1. ordered Cd$_{0.5}$Zn$_{0.5}$SiSb$_2$ in I$\bar{4}$, #82: r²SCAN+SOC volume 28.9 Å³ per atom
2. PtB in P63/mmc: DFT (LDA) volume 10.7 Å³ per atom; vs expt.: volume = 9.91 Å³/atom (diffraction)
3. BiAlO$_4$ in Cmcm, #63: hybrid DFT (HSE06) volume 12.0 Å³ per atom
4. In$_3$CdRh$_2$ in Fmmm, #69: hybrid DFT (HSE06) volume 21.0 Å³ per atom
5. Sn$_3$TaS$_5$Te$_2$Se in Pm, #6: rVV10 volume 26.7 Å³ per atom
6. ZrSc$_2$N$_2$ in Immm, #71: DFT (LDA) volume 13.6 Å³ per atom
7. Be$_3$Hg$_2$MgS$_6$ in Cm, #8: SevenNet-0 (machine-learned potential) volume 19.5 Å³ per atom
8. Cu3Au-type Zn$_3$Mn: r²SCAN+rVV10 (remark: not the ground state) volume 13.6 Å³ per atom; vs expt.: volume = 14.38 Å³/atom (diffraction)
9. YAuSe2 in C2/m: DFT (r2SCAN) volume 30.3 Å³ per atom
10. ZnSr$_2$O$_2$Br$_2$ in C2/m, #12, ε$_{biax}$ = -0.5% in the (100) plane: DFT (LDA) volume 20.2 Å³ per atom
11. Mg4NiZn3 in P4/mmm: DFT-PBEsol volume 16.3 Å³ per atom
12. indium nitride (InN), uniaxially strained by -1.6% along [11$\bar{2}$0]: GFN1-xTB (tight binding) volume 17.3 Å³ per atom; vs expt.: unstrained InN (P63mc): volume = 15.39 Å³/atom (diffraction)
13. copper molybdate-III, ε$_{biax}$ = -1.5% in the (010) plane: hybrid DFT (HSE06) (remark: not the ground state) volume 11.3 Å³ per atom; vs expt.: unstrained CuMoO4 (P-1): volume = 11.13 Å³/atom (diffraction)
14. NbW$_2$Sb in P4$_2$/mmc, #131: DFT (r2SCAN) volume 17.1 Å³ per atom
15. PtZr$_2$H$_2$ in I4/mmm, #139: vdW-DF2 volume 14.0 Å³ per atom
16. ordered Hf$_{0.75}$Ti$_{0.25}$O$_2$ in C2/m, #12, ε$_{biax}$ = -2.4% in the (001) plane: r²SCAN+D3(BJ) volume 11.7 Å³ per atom
17. Rh$_3$TiZr$_2$ in P4/mmm, #123: PET-OMat-S (machine-learned potential) volume 16.8 Å³ per atom
18. KAg2BiCl6 in R-3: DFT (r2SCAN) volume 30.9 Å³ per atom
19. SnCa$_6$Se$_2$S$_6$ in Fm$\bar{3}$m, #225: HISS+SOC volume 25.2 Å³ per atom
20. CaCsBN$_2$ in I$\bar{4}$m2, #119: DFT-PBEsol volume 24.0 Å³ per atom
21. monoclinic TiNi: MEAM (force field) (remark: doubtful: it relaxed to a cell whose proportions differ from the given one's by over 8%) volume 14.0 Å³ per atom; vs expt.: volume = 13.70 Å³/atom (diffraction)
22. Ba2AlNbO6 in Fm-3m, -1.2% uniaxial strain along [111]: DFT-PBEsol volume 12.4 Å³ per atom
23. InZn$_3$ScO$_6$ in R3m, #160: DFT (r2SCAN) volume 12.4 Å³ per atom
24. InLuSe$_2$ in R3m, #160: DFT (r2SCAN) volume 27.6 Å³ per atom